First-principles data

[MACE-MPA-0 (machine-learned potential)] Sr2TiSnO6 (space group Fm-3m): mean atomic volume = 13.0 A^3/atom
[PBE] MnFeNi6 (space group P4/mmm, No. 123), under biaxial strain of -2.4% in the (110) plane: mean atomic volume = 10.9 A^3/atom
[PBEsol] Fe2RhCo (space group Fm-3m): mean atomic volume = 12.1 A^3/atom
[revPBE] InGaO3 (space group R3c, No. 161), under biaxial strain of +1.6% in the (0001) plane: mean atomic volume = 12.1 A^3/atom [observed: unstrained InGaO3 (P63/mmc): volume 11.42 Å³/atom (diffraction)]
[r2SCAN] In2AlN3 (space group Immm, No. 71): mean atomic volume = 11.3 A^3/atom
[PET-OMat-S (machine-learned potential)] GaSb (space group R-3m, No. 166): mean atomic volume = 30.4 A^3/atom
[LDA] Rh: mean atomic volume = 13.3 A^3/atom [observed: volume 13.75 Å³/atom (diffraction)]
[LDA] NiCuAl6 (space group P-6m2, No. 187), under an applied pressure of 3 GPa: mean atomic volume = 14.1 A^3/atom